## L21 TiCu2Al, substitutional germanium impurity at the titanium site, 1-in-8 replacement
PBEsol results
density of states within about 0.4 eV of the Fermi level: 0.382 states/eV per atom

## Rh2Cu [P-3m1]
PBEsol results
density of states within about 0.4 eV of the Fermi level: 1.182 states/eV per atom

## Ru6Pt [C2/m], neutral interstitial hydrogen atom, 35-atom supercell
HSE06 results
density of states within about 0.4 eV of the Fermi level: 0.754 states/eV per atom

## BaAu2Sn [R-3m], Cu substituting for Au, 1 in 16
r2SCAN results
density of states within about 0.4 eV of the Fermi level: 0.411 states/eV per atom

## ScTiAl6 [P4/mmm], substitutional silicon impurity at the aluminum site (next to 8 Al, 2 Sc and 2 Ti), 1-in-24 replacement
HSE06 results
density of states within about 0.4 eV of the Fermi level: 0.356 states/eV per atom

## Y3RhPd2In2Sn [Cm], neutral yttrium vacancy (site 2 of 2), 27-atom supercell
r2SCAN results
density of states within about 0.4 eV of the Fermi level: 0.620 states/eV per atom

## Ca3AuAl3Ge2 [P31m], neutral aluminum antisite on the calcium site, 27-atom supercell
PBEsol results
density of states within about 0.4 eV of the Fermi level: 0.261 states/eV per atom

## CaLa2Ir [R3m], Gd substituting for La (site 1 of 2), 1 in 14
PBEsol results
density of states within about 0.4 eV of the Fermi level: 1.052 states/eV per atom
spin polarisation near the Fermi level: -1.99 %
net spin moment of the cell: 7.473 μB
largest spin moment on one atom: 6.997 μB

## SrFe12O19 [P63/mmc], neutral Fe vacancy (site 1 of 5), 64-atom cell
r2SCAN results
density of states within about 0.4 eV of the Fermi level: 0.308 states/eV per atom
spin polarisation near the Fermi level: 44.25 %
net spin moment of the cell: 112 μB
largest spin moment on one atom: 4.109 μB

## ordered Hf0.375Zr0.625N [P-1], substitutional sulfur impurity at the nitrogen site (site 2 of 4), 1-in-16 replacement
HSE06 results
density of states within about 0.4 eV of the Fermi level: 0.250 states/eV per atom

## Sc8Se [P-62m], neutral scandium interstitial, 27-atom supercell
LDA results
density of states within about 0.4 eV of the Fermi level: 1.316 states/eV per atom

## B19 TiAu
HSE06 results
density of states within about 0.4 eV of the Fermi level: 0.529 states/eV per atom
spin polarisation near the Fermi level: -4.85 %
largest spin moment on one atom: 1.112 μB
measured: ordered moment 0.15 μB (orthorhombic Pmma, for Ti, neutron diffraction)